Task: estimate the DFT-PBE result for cubic intermetallic Mg3Sn (Pm-3m).
Answer: VRH Poisson's ratio 0.264, polycrystalline longitudinal sound velocity 4.772 km/s, aggregate shear-wave velocity V_S 2.702 km/s and θ_D^el 315.4 K

In the lab, AlSb (F-43m) shows a Poisson's ratio of 0.26 (polycrystal, 298 K), a Knoop hardness of 4 GPa, a longitudinal speed of sound of 4.91 km/s, a transverse speed of sound of 2.84 km/s and a Debye temperature of 292 K (referred to 0 K).
Task: estimate the DFT (r2SCAN) result for zinc-blende aluminum antimonide.
Answer: VRH Poisson's ratio 0.257, empirically estimated Vickers hardness 4.882 GPa, polycrystalline longitudinal sound velocity 4.863 km/s, aggregate shear-wave velocity V_S 2.782 km/s and θ_D^el 297.6 K

Q: What does DFT-PBEsol give for cubic Zr4CN3 (Pm-3m) (P = 7.5 GPa)?
A: The VRH Poisson's ratio is 0.237, the polycrystalline longitudinal sound velocity is 8.551 km/s, the aggregate shear-wave velocity V_S is 5.018 km/s and the θ_D^el is 729.5 K.

Experimentally, unstrained InSb (F-43m) has a longitudinal speed of sound of 3.7 km/s, a transverse speed of sound of 1.91 km/s (293 K) and a Debye temperature of 200 K (calorimetric, limit at 0 K). Experimentally, unstrained InSb (sphalerite, F-43m) has a Poisson's ratio of 0.27.
Q: What does DFT (LDA) give for cubic InSb (indium antimonide) (F-43m) (fixed GaSb cell)?
A: The VRH Poisson's ratio is 0.422, the polycrystalline longitudinal sound velocity is 4.308 km/s, the aggregate shear-wave velocity V_S is 1.583 km/s and the θ_D^el is 176.7 K.

Q: What does r2SCAN+D4 give for trigonal magnesium mercury oxide (MgHgO2) (P3m1) (remark: doubtful: the result may have an error that comes from the set-up or the analysis)?
A: The VRH Poisson's ratio is 0.467 and the polycrystalline longitudinal sound velocity is 5.295 km/s.

Measurements on InN (P63mc) find a Debye temperature of 660 K (calorimetric, fit over narrow temperature range, heat capacity Debye fit).
Q: What does DFT-PBEsol give for rock-salt InN (Fm-3m)?
A: The VRH Poisson's ratio is 0.255, the polycrystalline longitudinal sound velocity is 6.122 km/s, the aggregate shear-wave velocity V_S is 3.510 km/s and the θ_D^el is 499.3 K.

In experiments on PbSe (Fm-3m), the Poisson's ratio is 0.27 (polycrystal, PECS sintered), the longitudinal speed of sound is 3.2 km/s (300 K, ultrasonic pulse-echo), the transverse speed of sound is 1760 m/s, or 1.76 km/s (NaCl type) and the Debye temperature is 138 K (cubic, single crystal).
Task: estimate the DFT-PBE result for rock-salt lead selenide (Fm-3m).
Answer: VRH Poisson's ratio 0.256, polycrystalline longitudinal sound velocity 3.246 km/s, aggregate shear-wave velocity V_S 1.859 km/s and θ_D^el 197.8 K

Task: estimate the DFT-PBE result for BaSe (Fm-3m) (on the lattice of BaS).
Answer: VRH Poisson's ratio 0.306, polycrystalline longitudinal sound velocity 4.061 km/s, aggregate shear-wave velocity V_S 2.146 km/s and θ_D^el 222.3 K

Q: What does DFT-PBE give for half-Heusler TaRuSb?
A: The VRH Poisson's ratio is 0.324, the polycrystalline longitudinal sound velocity is 4.890 km/s, the aggregate shear-wave velocity V_S is 2.494 km/s and the θ_D^el is 308.1 K.

In experiments on C (Fd-3m), the Poisson's ratio is 0.07 (diamond, indenter), the Knoop hardness is 7000 kgf/mm², or 68.65 GPa (diamond, 298 K), the longitudinal speed of sound is 18000 m/s (diamond, average value), the transverse speed of sound is 12.8 km/s (diamond) and the Debye temperature is 1860 K (diamond).
Q: What does rev-vdW-DF2 give for C (Fd-3m)?
A: The VRH Poisson's ratio is 0.074, the empirically estimated Vickers hardness is 78.05 GPa, the polycrystalline longitudinal sound velocity is 17.89 km/s, the aggregate shear-wave velocity V_S is 12.13 km/s and the θ_D^el is 2208 K.

Task: estimate the DFT (r2SCAN) result for C15 CaPt2.
Answer: VRH Poisson's ratio 0.313, polycrystalline longitudinal sound velocity 4.279 km/s, aggregate shear-wave velocity V_S 2.233 km/s and θ_D^el 280.0 K

In the lab, PbTiO3 (phase not stated) shows a Poisson's ratio of 0.2 (approximate, ceramic with PbTiO3 main phase). In the lab, PbTiO3 (P4mm) shows a Debye temperature of 337 K (polycrystal, calorimetric, specific heat).
Q: What does DFT-PBE give for cubic perovskite lead titanate?
A: The VRH Poisson's ratio is 0.276, the polycrystalline longitudinal sound velocity is 6.041 km/s, the aggregate shear-wave velocity V_S is 3.362 km/s and the θ_D^el is 480.3 K.

In the lab, Si3N4 (Fd-3m) shows a Poisson's ratio of 0.28 (γ, 298 K), a Vickers hardness of 35.31 GPa (c (cubic)), a longitudinal speed of sound of 12.55 km/s (cubic spinel (gamma), ceramic, Brillouin scattering) and a transverse speed of sound of 7.84 km/s (cubic spinel (gamma), ceramic, Brillouin scattering). In the lab, Si3N4 (phase not stated) shows a Debye temperature of 1150 K.
Task: estimate the DFT-PBE result for spinel silicon nitride.
Answer: VRH Poisson's ratio 0.171, empirically estimated Vickers hardness 37.41 GPa, polycrystalline longitudinal sound velocity 12.58 km/s, aggregate shear-wave velocity V_S 7.927 km/s and θ_D^el 1276 K

Task: estimate the DFT-PBEsol result for cubic Ni3Si (trinickel silicide) (Pm-3m).
Answer: VRH Poisson's ratio 0.288, polycrystalline longitudinal sound velocity 6.961 km/s, aggregate shear-wave velocity V_S 3.799 km/s and θ_D^el 578.4 K

Task: estimate the DFT-PBE result for B2 IrAl (Pm-3m).
Answer: VRH Poisson's ratio 0.326, polycrystalline longitudinal sound velocity 5.163 km/s, aggregate shear-wave velocity V_S 2.626 km/s and θ_D^el 366.0 K

Experiment gives ZnTe (F-43m) a Poisson's ratio of 0.3, a longitudinal speed of sound of 3.8 km/s (298 K) and a Debye temperature of 230 K (calorimetric, low-temperature heat capacity).
Task: estimate the LDA+U result for zinc-blende ZnTe.
Answer: VRH Poisson's ratio 0.296, polycrystalline longitudinal sound velocity 3.894 km/s, aggregate shear-wave velocity V_S 2.096 km/s and θ_D^el 232.9 K

Experimentally, Cu2S (α, Aem2) has a Debye temperature of 300 K.
Task: estimate the PBE+U result for cubic Cu2S (copper(I) sulfide) (Pn-3m).
Answer: VRH Poisson's ratio 0.470, polycrystalline longitudinal sound velocity 3.708 km/s, aggregate shear-wave velocity V_S 0.878 km/s and θ_D^el 109.2 K

Task: estimate the DFT-PBE result for cubic strontium telluride (SrTe2) (Pa-3).
Answer: VRH Poisson's ratio 0.380, polycrystalline longitudinal sound velocity 2.706 km/s, aggregate shear-wave velocity V_S 1.190 km/s and θ_D^el 115.2 K

Task: estimate the DFT-PBEsol result for cubic hafnium zirconium carbide (Hf3ZrC4) (Pm-3m).
Answer: VRH Poisson's ratio 0.201, polycrystalline longitudinal sound velocity 6.639 km/s, aggregate shear-wave velocity V_S 4.060 km/s and θ_D^el 577.6 K

Task: estimate the DFT-PBE result for cubic indium aluminum oxide (InAlO3) (Pm-3m).
Answer: VRH Poisson's ratio 0.299, polycrystalline longitudinal sound velocity 6.886 km/s, aggregate shear-wave velocity V_S 3.687 km/s and θ_D^el 564.7 K

Experiment gives Ni (Fm-3m) a Poisson's ratio of 0.306 (isotropic, unmagnetised), a longitudinal speed of sound of 5.81 km/s (298 K), a transverse speed of sound of 2990 m/s, or 2.99 km/s (polycrystal, unmagnetized) and a Debye temperature of 390 K (295 K).
Q: What does MACE-MPA-0 (machine-learned potential) give for fcc nickel (initial space group Fmmm, No. 69)?
A: The VRH Poisson's ratio is 0.308, the polycrystalline longitudinal sound velocity is 6.195 km/s, the aggregate shear-wave velocity V_S is 3.261 km/s and the θ_D^el is 489.3 K.

Q: What does DFT-PBEsol give for ScAs (Fm-3m) (on the lattice of ScSb)?
A: The VRH Poisson's ratio is 0.145, the polycrystalline longitudinal sound velocity is 4.376 km/s, the aggregate shear-wave velocity V_S is 2.819 km/s and the θ_D^el is 317.5 K.

In experiments on unstrained AlP (F-43m), the Debye temperature is 687 K (300 K).
Q: What does DFT (LDA) give for AlP (F-43m) (on the lattice of AlAs)?
A: The VRH Poisson's ratio is 0.177, the polycrystalline longitudinal sound velocity is 7.306 km/s, the aggregate shear-wave velocity V_S is 4.578 km/s and the θ_D^el is 532.6 K.

Experimentally, BaZrO3 (Pm-3m) has a Poisson's ratio of 0.237 (polycrystal, 96% dense, 298 K) and a Debye temperature of 544 K (from elastic constants, ultrasonic pulse echo).
Q: What does DFT-PBE give for cubic barium zirconate (Pm-3m)?
A: The VRH Poisson's ratio is 0.245, the polycrystalline longitudinal sound velocity is 6.690 km/s, the aggregate shear-wave velocity V_S is 3.887 km/s and the θ_D^el is 519.4 K.